the study of a defect (r2SCAN+rVV10, against HSE06's band edges) gives interstitial Cl in Hg3ZnS4 in P-43m a defect's formation energy in mid-gap, under the growth that favours it of 1.79 eV and an interstitial's formation energy in mid-gap, from its element of 0.55 eV.
r2SCAN meta-GGA gives the VSc17B36 (01-12) surface in R-3m, #166 a work function of 3.7 eV.
r2SCAN+U gives Li2Cr3SbO8 in P63mc a volume of 10 Å³ per atom.
r2SCAN+rVV10 predicts that TiYSbO6 in P312, #149 has a volume of 12 Å³ per atom.
r2SCAN meta-GGA gives the gamma-Ca2SiO4 (100) surface in Pnma, #62 a semilocal electron affinity of -0.03 eV and a semilocal ionisation energy of 4.77 eV.
HSE06 hybrid DFT predicts that β-Ag2CO3 has a volume of 14 Å³ per atom. In the lab, Ag2CO3 (P21/m) shows a volume of 12.57 Å³/atom (diffraction).
r2SCAN+rVV10 predicts that Mg4Te3Se in P-4m2, #115 has a density of 3.69 g/cm³, an energy above competing phases of 18 meV/atom and a cohesive energy of 3.30 eV/atom.
r2SCAN+rVV10 gives BeCd3Se4 in I-42m, #121 a hole mass in the lightest direction of 0.69 mₑ, a hole mass in the heaviest direction of 0.72 mₑ, a distance from the holes' edge to the other spin's of 0.00 eV and a holes' distance to the next band at their edge of 0.00 eV.
r2SCAN meta-GGA predicts that Al2CoMn in I4/mmm, #139 (elements: metals) has an energy of the cheapest swap of two unlike atoms of 0.01 eV.
GGA-PBEsol gives the (10-11) surface of YScO2 in R-3m a surface energy of 1.3 J/m².
r2SCAN meta-GGA gives ZrHfO4 in P-4m2, #115 a density of 8.25 g/cm³, an energy above competing phases of 38 meV/atom and a cohesive energy of 7.64 eV/atom.
r2SCAN+rVV10, against HSE06's band edges gives a chlorine substitutional on sulfur in 2H-WS2 a defect's deepest level, from the nearer band edge of 0.46 eV, a Cl's donor level below the conduction-band bottom of 0.46 eV and a defect's acceptor level, above the valence-band top of 1.52 eV.
r2SCAN+rVV10 predicts that Ba2Ca2Zn in I4/mmm has a volume of 43 Å³ per atom.
the study of doping limits (r2SCAN+rVV10, against HSE06's band edges) gives Ca3Cs4Cl10 in I4/mmm, #139 a p-type doping limit above the valence-band top of 0.67 eV.
r2SCAN+rVV10 predicts that Zn2CaSe3 in Cc, #9 has a shear modulus of 12 GPa and a Young's modulus of 32 GPa.
RPBE gives the BiAgBa (10-12) surface in P6_3/mmc, #194 an adsorption energy of whole N2 in RPBE of -0.09 eV.
r2SCAN meta-GGA gives the HfGe2O6 (010) surface in Pbcn, #60 a surface energy of 1.5 J/m².
r2SCAN+rVV10 gives AgCsTe in Pmma, #51 a shear modulus of 8 GPa and a Young's modulus of 20 GPa.
r2SCAN+rVV10 predicts that GaY3Te2 in Immm, #71 has a density of 5.82 g/cm³, an energy above competing phases of 18 meV/atom, a cohesive energy of 4.84 eV/atom and a states at Fermi level of 0.25 per eV per atom.
r2SCAN meta-GGA gives the SnAlCuSe4 (001) surface in I-4, #82 a surface energy of 0.2 J/m².
r2SCAN+rVV10 gives Fe4GeC12O12S4 in P-1, #2 an energy of formation of -0.7 eV per atom.
GGA-PBEsol predicts that Nd3Cu4Ge4 in Immm has a bulk modulus of 103 GPa.
the study of a defect (r2SCAN, against HSE06's band edges) gives a copper interstitial defect in perovskite GaYO3 in Pnma, #62 a defect's formation energy in mid-gap, under the growth that favours it of 3.94 eV and a mid-gap cost of interstitial Cu from its element of 3.94 eV.
r2SCAN+rVV10 gives Au8NiCs8I15Br8 in P1, #1 a volume of 38 Å³ per atom.
a search for surface states (r2SCAN+rVV10) predicts that SnZnCuAgTe4 in I-4, #82 (remark: may differ on a face or cut of like energy; a narrow gap among heavy atoms, without spin-orbit coupling) has a computed part of the gap that surface states fill of 0.14 eV.
r2SCAN meta-GGA gives tetragonal VPrO4 in I4_1/amd, #141 a volume of 15 Å³ per atom.
r2SCAN meta-GGA predicts that the Al4CdO7 (100) surface in C2/c, #15 has an ionization potential of 6.6 eV.
r2SCAN meta-GGA gives Pt4Sr2Si2As in I-4m2, #119 a shear modulus of 43 GPa and a Young's modulus of 116 GPa.
HSE06 hybrid DFT gives Zn3MgO4 in Pmc2_1, #26 a volume of 12 Å³ per atom.
r2SCAN meta-GGA predicts that the Nb2SrO6 (10-1) surface in P2_1/c, #14 has a surface energy of 1.0 J/m².
r2SCAN+U gives MoCu7Sr16O28 in P1, #1 (remark: the magnetic order is undecided) a net moment of 0.0 μB per atom.
r2SCAN meta-GGA gives the 2H-CuYO2 (10-10) surface a surface energy of 0.9 J/m².